Simulation summary

A sheet of NbWSe4 (on the lattice of NbWS4) was studied in DFT-PBEsol, where its near-Fermi-level density of states (DOS, window half-width ≈ 0.2 eV) equals 0.657 states/eV per atom.
orthorhombic KInOSe (Pmm2) (+1.2% uniaxial strain parallel to [100]) was studied in LAK, where its near-Fermi-level density of states (DOS, window half-width ≈ 0.2 eV) equals 0.058 states/eV per atom.
delta-TiCu (P4/mmm) was studied in DFT-r2SCAN, where its near-Fermi-level density of states (DOS, window half-width ≈ 0.2 eV) equals 1.256 states/eV per atom and its Fermi-surface average of vF equals 3.769 10⁵ m/s.
rhombohedral Bi3As5 (R3m) (at 2 GPa) was studied in TPSS (remark: doubtful), where its near-Fermi-level density of states (DOS, window half-width ≈ 0.2 eV) equals 0.066 states/eV per atom.
Within DFT (LDA), alpha-Sn (Fd-3m) (biaxially strained by +1% in the (001) plane) is found to have a near-Fermi-level density of states (DOS, window half-width ≈ 0.2 eV) of 0.085 states/eV per atom.
trigonal AuGaSe2 (P3m1) (at 3 GPa) was studied in DFT-PBE, where its near-Fermi-level density of states (DOS, window half-width ≈ 0.2 eV) equals 0.297 states/eV per atom.
Within DFT-PBEsol, a 2D slab of VMoS4 (in the WMoS4 lattice) is found to have a near-Fermi-level density of states (DOS, window half-width ≈ 0.2 eV) of 0.408 states/eV per atom, a near-EF spin polarization of 14.96 % and a maximum local spin moment of 0.542 Bohr magnetons.
Within DFT (LDA), L10 FePt (P4/mmm) is found to have a near-Fermi-level density of states (DOS, window half-width ≈ 0.2 eV) of 0.694 states/eV per atom, a Fermi-surface average of vF of 4.896 10⁵ m/s, a near-EF spin polarization of -41.61 % and a maximum local spin moment of 2.890 Bohr magnetons. In experiments on it, the ordered moment is 2.8 μB (for Fe, by neutron diffraction, on a bulk sample).
Ni3S2 (R32) was studied in DFT-PBEsol, where its near-Fermi-level density of states (DOS, window half-width ≈ 0.2 eV) equals 0.385 states/eV per atom.
Within DFT-PBE, orthorhombic NbTi3Si2Ge2 (Pmmm) (at 2.5 GPa) is found to have a near-Fermi-level density of states (DOS, window half-width ≈ 0.2 eV) of 0.597 states/eV per atom.
orthorhombic TaNb2Si6 (C222) was studied in DFT-PBE, where its near-Fermi-level density of states (DOS, window half-width ≈ 0.2 eV) equals 0.382 states/eV per atom.
Within DFT-PBE, tetragonal NiRu (P4/mmm) (in the NiFe lattice) is found to have a near-Fermi-level density of states (DOS, window half-width ≈ 0.2 eV) of 1.234 states/eV per atom, a Fermi-surface average of vF of 3.987 10⁵ m/s and a maximum local spin moment of 0.000 Bohr magnetons.
Within DFT (LDA), 1T-RhTe2 is found to have a near-Fermi-level density of states (DOS, window half-width ≈ 0.2 eV) of 0.544 states/eV per atom and a Fermi-surface average of vF of 6.579 10⁵ m/s.
Within DFT-PBE, orthorhombic TiTaGe4 (F222) (+1% biaxial (100) strain at constant perpendicular cell length) is found to have a near-Fermi-level density of states (DOS, window half-width ≈ 0.2 eV) of 0.358 states/eV per atom, an elastic strain energy of 3.109 meV atom⁻¹ and a mean biaxial stress (tension positive) of 3.222 GPa.
trigonal Au2Ga2SSe3 (P3m1) was studied in PBE+D3(BJ), where its near-Fermi-level density of states (DOS, window half-width ≈ 0.2 eV) equals 0.343 states/eV per atom.
A sheet of VS2 (-0.75% uniaxial strain along a shortest lattice vector) was studied in DFT (LDA), where its near-Fermi-level density of states (DOS, window half-width ≈ 0.2 eV) equals 0.946 states/eV per atom and its maximum local spin moment equals 0.000 Bohr magnetons.
rhombohedral ordered MnS0.5Te0.5 (R3m) ([0001], [11-20] shear strain component = +1.5%) was studied in DFT-PBE, where its near-Fermi-level density of states (DOS, window half-width ≈ 0.2 eV) equals 0.533 states/eV per atom, its Fermi-surface average of vF equals 1.782 10⁵ m/s, its near-EF spin polarization equals -48.71 %, its maximum local spin moment equals 4.346 Bohr magnetons, its elastic strain energy equals 0.145 meV atom⁻¹ and its shear stress component equals 0.164 GPa.
Within DFT-PBEsol, monoclinic AgCu4NiSn2 (Pm) (biaxially strained by +0.8% in the (010) plane) is found to have a near-Fermi-level density of states (DOS, window half-width ≈ 0.2 eV) of 0.344 states/eV per atom, an elastic strain energy of 0.692 meV atom⁻¹ and a mean biaxial stress (tension positive) of 1.230 GPa.
Within DFT-PBEsol, trigonal Ta2TiMoC2 (P3m1) is found to have a near-Fermi-level density of states (DOS, window half-width ≈ 0.2 eV) of 0.577 states/eV per atom.
orthorhombic TaW6 (Fmmm) (biaxially strained by -1% in the (010) plane) was studied in DFT-PBEsol, where its near-Fermi-level density of states (DOS, window half-width ≈ 0.2 eV) equals 0.395 states/eV per atom.
hexagonal NiCoIn (P6_3/mmc) (at 16 GPa) was studied in SCAN, where its near-Fermi-level density of states (DOS, window half-width ≈ 0.2 eV) equals 0.936 states/eV per atom and its near-EF spin polarization equals -54.02 %.
tetragonal NaYAsBr (P4/mmm) was studied in DFT (LDA) (remark: doubtful), where its near-Fermi-level density of states (DOS, window half-width ≈ 0.2 eV) equals 0.033 states/eV per atom.
Within DFT-r2SCAN, hexagonal antiperovskite NaBa3N (remark: doubtful) is found to have a near-Fermi-level density of states (DOS, window half-width ≈ 0.2 eV) of 0.681 states/eV per atom.
Within PBEsol+D3(BJ), orthorhombic LiLaPbP2 (Pmmm) (+1.5% uniaxial strain parallel to [100]) is found to have a near-Fermi-level density of states (DOS, window half-width ≈ 0.2 eV) of 0.302 states/eV per atom.
AuIn2 (Fm-3m) was studied in PW91+SOC, where its near-Fermi-level density of states (DOS, window half-width ≈ 0.2 eV) equals 0.360 states/eV per atom and its Fermi-surface average of vF equals 10.94 10⁵ m/s.
trigonal IrTe2 (P-3m1) was studied in PBE+D3(BJ), where its near-Fermi-level density of states (DOS, window half-width ≈ 0.2 eV) equals 0.569 states/eV per atom and its Fermi-surface average of vF equals 6.054 10⁵ m/s.
A15 Mo3Ga was studied in DFT-PBE, where its near-Fermi-level density of states (DOS, window half-width ≈ 0.2 eV) equals 0.450 states/eV per atom.
monoclinic BaPdZnAs2 (C2/m) (+2.4% biaxial (001) strain at constant perpendicular cell length) was studied in PW91, where its near-Fermi-level density of states (DOS, window half-width ≈ 0.2 eV) equals 0.486 states/eV per atom.
orthorhombic Cu2NiSn (Cmcm) was studied in DFT-PBE, where its near-Fermi-level density of states (DOS, window half-width ≈ 0.2 eV) equals 0.464 states/eV per atom.
Within DFT-PBEsol, orthorhombic In2BiBr (Imm2) (biaxially strained by +1.5% in the (001) plane) is found to have a near-Fermi-level density of states (DOS, window half-width ≈ 0.2 eV) of 0.332 states/eV per atom, a Fermi-surface average of vF of 6.464 10⁵ m/s, an elastic strain energy of 3.388 meV atom⁻¹ and a mean biaxial stress (tension positive) of 1.017 GPa.
rhombohedral Sr2Hg4CdIn (R-3m) was studied in DFT-PBE, where its near-Fermi-level density of states (DOS, window half-width ≈ 0.2 eV) equals 0.431 states/eV per atom.
cubic CoTi (Pm-3m) was studied in DFT-r2SCAN, where its near-Fermi-level density of states (DOS, window half-width ≈ 0.2 eV) equals 0.559 states/eV per atom, its Fermi-surface average of vF equals 4.451 10⁵ m/s, its near-EF spin polarization equals 66.52 % and its maximum local spin moment equals 1.419 Bohr magnetons.